We ran PBE on tellurium-I and found that its a is 4.511 Å, its lattice constant c is 5.960 Å, its mass density is 6.053 g/cm³, its mean nearest-neighbour (NN) spacing is 2.893 Å and its shortest interatomic distance is 2.893 Å. As measured, Te (P3121) has a = 4.456, c = 5.927 Å (A8, 298 K) and a density of 6.24 g/cm³ (hexagonal (trigonal symmetry), 298 K).

We ran PBEsol on lithium hydride [R-3m, #166] (-2.4% biaxial strain in the (111) plane) and found that its a is 2.747 Å and its lattice constant c is 6.956 Å.

We ran r2SCAN on gallium incorporated on the lead sublattice in PbNbO₃ [Pm-3m, #221] (substituted fraction x = 1/8) and found that its a is 4.049 Å, its mean distance between the dopant and its 12 nearest neighbours is 2.901 Å and its ΔV_atom/V_atom is -0.581 %.

We ran rev-vdW-DF2 on arsenic incorporated on the tellurium sublattice in 2H-molybdenum ditelluride (substituted fraction x = 1/16) and found that its a is 3.532 Å, its lattice constant c is 13.76 Å, its mean distance between the dopant and its 3 nearest neighbours is 2.548 Å and its ΔV_atom/V_atom is -2.170 %.

We ran PBE on tantalum incorporated on the titanium sublattice in TiCuAl₄ [P4/nmm, #129] (substituted fraction x = 1/4) and found that its a is 4.017 Å, its lattice constant c is 13.57 Å, its mean distance between the dopant and its 8 nearest neighbours is 2.750 Å and its ΔV_atom/V_atom is -0.030 %.

When iron incorporated on the ruthenium sublattice (next to 5 Pd, 3 Re and 4 Ru) in Re₂Ru₃Pd₃ [P-1, #2] (substituted fraction x = 1/12) is calculated with PBE, the a is 2.731 Å, the b is 4.768 Å, the lattice constant c is 9.064 Å, the mean distance between the dopant and its 12 nearest neighbours is 2.724 Å and the ΔV_atom/V_atom is -0.377 %.

We ran PBE on LiCuO [I4/mmm, #139] and found that its a is 8.512 Å and its lattice constant c is 3.872 Å. Experiment gives it a = 8.514, c = 3.809 Å (diffraction).

When cadmium incorporated on the aluminum sublattice in Co₂NiAl [I4/mmm, #139] (11.1% Cd-doped) is calculated with PBE, the a is 3.551 Å, the lattice constant c is 7.377 Å, the mean distance between the dopant and its 12 nearest neighbours is 2.613 Å and the ΔV_atom/V_atom is 1.747 %.

When S substituting for N in Zr2CN [Pmmm] (under +3% of biaxial strain in the (100) plane ({110} on the underlying cubic axes), 1 in 8) is calculated with PBEsol, the a is 3.254 Å, the b is 3.358 Å, the lattice constant c is 4.751 Å, the mean distance between the dopant and its 6 nearest neighbours is 2.505 Å and the ΔV_atom/V_atom is 1.291 %.

We ran PBEsol on a two-dimensional (2D) nanosheet of Al₂TeSe and found that its a is 3.891 Å, its mean nearest-neighbour (NN) spacing is 2.550 Å, its thickness between the outermost atoms is 5.033 Å and its Te–neighbour distance averaged over the 3 closest atoms is 2.631 Å.

We ran PBEsol on silver incorporated on the platinum sublattice in orthorhombic platinum silicide (25% Ag-doped) and found that its a is 5.647 Å, its b is 3.608 Å, its lattice constant c is 6.017 Å, its mean distance between the dopant and its 10 nearest neighbours is 2.722 Å and its ΔV_atom/V_atom is 2.909 %.

When chlorine incorporated on the selenium sublattice (site 6 of 7) in Ta₂W₂Se₇Te [P1, #1] (substituted fraction x = 1/14) is calculated with r2SCAN+D3(BJ), the a is 3.392 Å, the b is 5.868 Å, the lattice constant c is 13.56 Å, the mean distance between the dopant and its 3 nearest neighbours is 2.535 Å and the ΔV_atom/V_atom is -0.896 %.

When scandium incorporated on the tantalum sublattice (site 2 of 2) in Hf₂Ta₂NbC₅ [Cm, #8] (substituted fraction x = 1/6) is calculated with r2SCAN, the a is 5.566 Å, the b is 3.213 Å, the lattice constant c is 13.23 Å, the mean distance between the dopant and its 6 nearest neighbours is 2.289 Å and the ΔV_atom/V_atom is 0.587 %.

We ran PBE+D3(BJ) on 6H-cadmium(II) iodide [P-3m1, #164] and found that its a is 4.241 Å, its lattice constant c is 20.50 Å, its mass density is 5.712 g/cm³, its mean nearest-neighbour (NN) spacing is 2.998 Å and its average interlayer spacing is 6.835 Å. In the lab, CdI2 (P-3m1) shows a = 4.24, c = 20.52 Å (P-3m1 polytype with c = 20.52 A). In the lab, CdI2 (α (C6), P-3m1) shows a density of 5.67 g/cm³.

We ran PBEsol on GeSi₃O₈ [P-4, #81] and found that its a is 4.954 Å, its lattice constant c is 7.425 Å, its mass density is 2.596 g/cm³, its mean nearest-neighbour (NN) spacing is 1.636 Å and its Ge–neighbour distance averaged over the 4 closest atoms is 1.739 Å.

We ran PBE on magnesium incorporated on the aluminum sublattice in Ga₃AlN₂As₂ [P3m1, #156] (substituted fraction x = 1/4) and found that its a is 3.596 Å, its lattice constant c is 12.31 Å, its d_avg (doped site to nearest atom) is 2.000 Å and its ΔV_atom/V_atom is -0.147 %.